Simulation summary

Formula  Space group  Method  Result  experiment
ScRhAs  P-62m  r²SCAN  unscreened plasma energy of free electrons 2.94 eV; least unscreened plasma energy over polarisations 2.30 eV; lowest plasmon 19.73 eV; sunlight absorbed by an opaque piece 53 %; daylight through a 10 nm film 28 %; width of hyperbolic range 0.00 eV  -
LaPd4P2  P42/mnm  r²SCAN  width of hyperbolic range 0.00 eV; mean interband ε2 from 800 to 2500 nm 30  -
V3CS3  P21/m  r²SCAN  mean Bader basin volume (V) 8.6 Å³; mean Bader basin volume (C) 11.5 Å³; mean Bader basin volume (S) 20.7 Å³  -
Fe3Pt  I4/mmm  r²SCAN  interband ε2 (3 eV) 13; interband ε2 (5 eV) 6.2  -
RhZn2  Cmcm  r²SCAN  mean Bader charge (Rh) -0.66 e; mean Bader charge (Zn) 0.33 e  -
Ti4V(PO4)6  R-3  r2SCAN+U shifted to the HSE06 gap  refractive index at 589 nm (across c) 1.92; refractive index at 589 nm (along c) 2.09  -
YBO2Te  Cmc21  r²SCAN  mean Bader charge (Y) 2.08 e; mean Bader charge (B) 2.43 e; mean Bader charge (O) -1.61 e; mean Bader charge (Te) -1.28 e  -
Ni3Sn  Fm-3m  r²SCAN  permittivity at 633 nm (ε1) -4.0; permittivity at 633 nm (ε2) 13  -
Na2SrPuS4  P2/m  r²SCAN  sizes of spin moments (with spin-orbit coupling, Pu) 3.80 μB; net spin moment (with spin-orbit coupling) 3.85 μB per formula unit  -
Ga8Al  P-1  r²SCAN  elastic constant (C11) 117 GPa; elastic constant (C12) 43.5 GPa; elastic constant (C13) 36.2 GPa; elastic constant (C22) 94.9 GPa; elastic constant (C23) 43.6 GPa; elastic constant (C33) 102 GPa  -
Ag3Fe(CN)6  P-31m  r²SCAN  mean electron effective mass 2.80 electron masses  -
Ca2YWO6  C2/m  r2SCAN+U shifted to the HSE06 gap  refractive index at long wavelengths 2.11; electronic permittivity 4.45; refractive index at 589 nm 2.19; birefringence at long wavelengths 0.048; birefringence at 589 nm 0.060; onset of direct absorption at 1 per μm 2.51 eV  -
CrAsSe3  Pnma  r2SCAN+rVV10  gap slope with pressure 42.0 meV/GPa; computed gap slope with log volume -1.28 eV; computed least direct gap slope with log volume -1.28 eV; log moment slope with log volume 0.18; hydrostatic bulk modulus 30.5 GPa  -
ScAs  P63/mmc  r²SCAN  computed band gap 0.00 eV  ScAs (Fm-3m): band gap 0 eV (metallic, no gap)
C14H18Cl4MoN2  C2/m  r2SCAN+rVV10  electrons per atom (filled shells, N 2p) 3.6; band centre from the valence band top (filled shells, N 2p) -5.41 eV; electrons per atom (filled shells, H 1s) 0.7; band centre from the valence band top (filled shells, H 1s) -5.69 eV; electrons per atom (filled shells, Mo 4d) 4.1; band centre from the valence band top (filled shells, Mo 4d) -2.91 eV  -
NbPt2Zn  P4/mmm  r²SCAN  plasma frequency 5.71 eV; rms Fermi velocity 7.67 ×10⁵ m/s; resistivity times mean free path 12.5 ×10⁻¹⁶ Ω m²; lowest plasma frequency 5.69 eV; highest plasma frequency 5.76 eV; resistivity times mean free path along best axis 12.3 ×10⁻¹⁶ Ω m²  -
LaMgCrSnO6  Pc  r2SCAN+U  field gradient Vzz (Sn) 2.69 ×10²¹ V/m²; field gradient's asymmetry (Sn) 0.42  -
Ag6Au5Ga  C2/m  r²SCAN  formation energy -0.05 eV per atom  -
PtInAl  Pnma  r²SCAN  permittivity at 633 nm (ε1) -7.4; permittivity at 633 nm (ε2) 16  -
K2NaSnCl5  Cmc21  r2SCAN+rVV10  electrons per atom (filled shells, K 3p) 6.0; band centre from the valence band top (filled shells, K 3p) -12.52 eV; electrons per atom (filled shells, Sn 5s) 1.9; band centre from the valence band top (filled shells, Sn 5s) -4.71 eV; electrons per atom (filled shells, Sn 5p) 1.4; electrons per atom (filled shells, Cl 3p) 5.6  -
Ca3Pd2Au  P4/mmm  r²SCAN  electrons per atom (filled shells, Pd 4d) 9.7; band centre from the Fermi level (filled shells, Pd 4d) -2.72 eV; electrons per atom (filled shells, Au 5d) 9.8; band centre from the Fermi level (filled shells, Au 5d) -4.77 eV  -
NaPuTeSe  R3m  r2SCAN+rVV10  electrons per atom (filled shells, Pu 6d) 2.1; electrons per atom (filled shells, Pu 5f) 5.3; band centre from the valence band top (filled shells, Pu 5f) -0.92 eV; electrons per atom (filled shells, Te 5s) 1.6; band centre from the valence band top (filled shells, Te 5s) -10.60 eV; electrons per atom (filled shells, Te 5p) 4.6  -
FrZnGaF6  Imma  r²SCAN  field gradient Vzz (Ga) 4.84 ×10²¹ V/m²; field gradient's asymmetry (Ga) 0.05; quadrupole coupling size (Ga) 20.0 MHz; highest NQR line (Ga) 10.0 MHz  -
Na2B2S5  Pnma  r²SCAN  formation energy -0.82 eV per atom  -